* La3Fe5SnO14 (P321): PBE+U unit cell dimension a 8.338 Å, unit-cell parameter c 5.318 Å
* Pt5InSi (P4/mmm): LDA unit cell dimension a 3.929 Å, unit-cell parameter c 7.019 Å, crystal density 17.14 g/cm3, average distance from each atom to its closest neighbor 2.532 Å
* Mg3BiPAs2 (P-6m2): PBEsol unit cell dimension a 4.644 Å, unit-cell parameter c 10.92 Å, crystal density 3.769 g/cm3, average distance from each atom to its closest neighbor 2.574 Å, minimum distance from P to its nearest neighbors 2.652 Å, d_max from P to its first coordination shell 2.681 Å
* SnGeSe2, sheet, -1% uniaxial strain along a shortest lattice vector: PBE unit cell dimension a 4.067 Å, lattice parameter b 4.472 Å, average distance from each atom to its closest neighbor 2.624 Å, thickness d from the bottommost to the topmost atom 2.692 Å, minimum distance from Ge to its nearest neighbors 2.551 Å, d_max from Ge to its first coordination shell 2.675 Å
* W2Mo2BP (P21), +1% uniaxial deformation along [100]: r²SCAN unit cell dimension a 5.589 Å, lattice parameter b 5.020 Å, unit-cell parameter c 6.284 Å, crystal density 11.80 g/cm3, average distance from each atom to its closest neighbor 2.282 Å, minimum distance from W to its nearest neighbors 2.249 Å
* Ho5Co21B4 (P6/mmm): PBE unit cell dimension a 4.971 Å, unit-cell parameter c 17.59 Å
* InBN2 (P-4m2), +0.5% uniaxial deformation along [110]: PBE unit cell dimension a 2.950 Å, unit-cell parameter c 4.692 Å, crystal density 6.248 g/cm3, average distance from each atom to its closest neighbor 1.794 Å, minimum distance from B to its nearest neighbors 1.680 Å, d_max from B to its first coordination shell 1.680 Å
* rutile TiO2 (P42/mnm), +0.5% biaxial strain in the (001) plane: PBEsol unit cell dimension a 4.617 Å, unit-cell parameter c 2.931 Å, crystal density 4.245 g/cm3, average distance from each atom to its closest neighbor 1.943 Å, minimum distance from Ti to its nearest neighbors 1.943 Å, d_max from Ti to its first coordination shell 1.989 Å; vs experiment: unstrained TiO2 (rutile, P42/mnm): a = 4.584, c = 2.953 Å, density = 4.2 g/cm³ (293 K)
* W4MoN5 (P-6m2), -1% biaxial strain parallel to (0001): PBEsol unit cell dimension a 2.817 Å, unit-cell parameter c 14.46 Å, crystal density 15.06 g/cm3, average distance from each atom to its closest neighbor 2.165 Å, minimum distance from N to its nearest neighbors 2.142 Å, d_max from N to its first coordination shell 2.203 Å
* WC-type WN, -1.5% uniaxial deformation along [11-20]: PBE unit cell dimension a 2.861 Å, unit-cell parameter c 2.919 Å, crystal density 16.01 g/cm3, average distance from each atom to its closest neighbor 2.196 Å, minimum distance from W to its nearest neighbors 2.196 Å, d_max from W to its first coordination shell 2.206 Å; vs experiment: WN (hexagonal, WC type (Bh), P-6m2): a = 2.893, c = 2.826 Å (possibly oxygen-containing); unstrained WN (hexagonal, P-6m2): density = 15940 kg/m³
* CoNi3O4 (Cmmm): PBE unit cell dimension a 6.019 Å, lattice parameter b 8.426 Å, unit-cell parameter c 2.996 Å, crystal density 6.535 g/cm3, average distance from each atom to its closest neighbor 2.103 Å, minimum distance from Co to its nearest neighbors 2.100 Å
* tetragonal PbTiO3 (P4mm): PBEsol unit cell dimension a 3.875 Å, crystal density 7.996 g/cm3, average distance from each atom to its closest neighbor 1.999 Å, minimum distance from Ti to its nearest neighbors 1.775 Å, d_max from Ti to its first coordination shell 1.968 Å; vs experiment: a = 3.902, c = 4.147 Å (tetragonal), density = 7.9 g/cm³ (single crystal)
* La2Bi (I4/mmm): PBEsol unit cell dimension a 4.624 Å, unit-cell parameter c 18.33 Å, crystal density 8.249 g/cm3, average distance from each atom to its closest neighbor 3.322 Å, minimum distance from Bi to its nearest neighbors 3.348 Å, d_max from Bi to its first coordination shell 3.429 Å
* 27R-SiC (R3m): PBEsol unit cell dimension a 3.078 Å, unit-cell parameter c 68.00 Å, crystal density 3.221 g/cm3, average distance from each atom to its closest neighbor 1.885 Å, d_min(Si–any atom) 1.884 Å; vs experiment: a = 3.073, c = 67.86 Å (27R), density = 3.21 g/cm³ (27R)
* Ti7IrSi8 (Pm): PBEsol unit cell dimension a 4.940 Å, lattice parameter b 3.689 Å, unit-cell parameter c 12.59 Å, crystal density 5.444 g/cm3, average distance from each atom to its closest neighbor 2.468 Å, lattice parameter β (conventional cell) 90.97 degrees
* NaLiNb2O6 (R3): PBEsol unit cell dimension a 5.335 Å, unit-cell parameter c 13.80 Å, crystal density 4.565 g/cm3, average distance from each atom to its closest neighbor 1.957 Å, minimum distance from Nb to its nearest neighbors 1.884 Å, d_max from Nb to its first coordination shell 2.109 Å
* SnSi2GeO8 (C2), +1.2% uniaxial deformation along [010]: PBEsol unit cell dimension a 7.121 Å, lattice parameter b 7.206 Å, unit-cell parameter c 7.240 Å, crystal density 3.357 g/cm3, average distance from each atom to its closest neighbor 1.666 Å, minimum distance from O to its nearest neighbors 1.629 Å
* LaCrO3 (Pm-3m): PBEsol (remark: not the ground state) unit cell dimension a 3.851 Å, crystal density 6.946 g/cm3, average distance from each atom to its closest neighbor 2.085 Å; vs experiment: a = 3.9 Å (diffraction); LaCrO3 (perovskite, Pnma): density = 6.74 g/cm³
* CrMnO4 (Cmmm), under 5 GPa: PBEsol unit cell dimension a 6.163 Å, lattice parameter b 6.167 Å, unit-cell parameter c 2.838 Å, crystal density 5.263 g/cm3, average distance from each atom to its closest neighbor 1.866 Å
* Ni3ZnC (Pm-3m): PBE unit cell dimension a 3.771 Å, crystal density 7.851 g/cm3, average distance from each atom to its closest neighbor 2.042 Å
* WVS4 (P-3m1), +2% biaxial strain parallel to (0001): PBE+D3(BJ) unit cell dimension a 3.209 Å, unit-cell parameter c 23.52 Å, crystal density 5.747 g/cm3, average distance from each atom to its closest neighbor 2.388 Å, minimum distance from S to its nearest neighbors 2.357 Å, d_max from S to its first coordination shell 2.418 Å
* BaSrTi2O6 (Amm2): PBE unit cell dimension a 3.958 Å, lattice parameter b 7.919 Å, unit-cell parameter c 8.254 Å, crystal density 5.349 g/cm3, average distance from each atom to its closest neighbor 2.074 Å, minimum distance from Ba to its nearest neighbors 2.774 Å
* Ta2V3Si (P63/mmc), +3% biaxial strain in the (0001) plane: r²SCAN unit cell dimension a 5.069 Å, unit-cell parameter c 8.127 Å, crystal density 9.967 g/cm3, average distance from each atom to its closest neighbor 2.614 Å, minimum distance from Ta to its nearest neighbors 2.896 Å, d_max from Ta to its first coordination shell 3.089 Å
* HfVRe (Imma), +2% uniaxial deformation along [100]: PBEsol unit cell dimension a 5.263 Å, lattice parameter b 5.169 Å, unit-cell parameter c 7.237 Å, crystal density 14.03 g/cm3, average distance from each atom to its closest neighbor 2.722 Å, minimum distance from V to its nearest neighbors 2.583 Å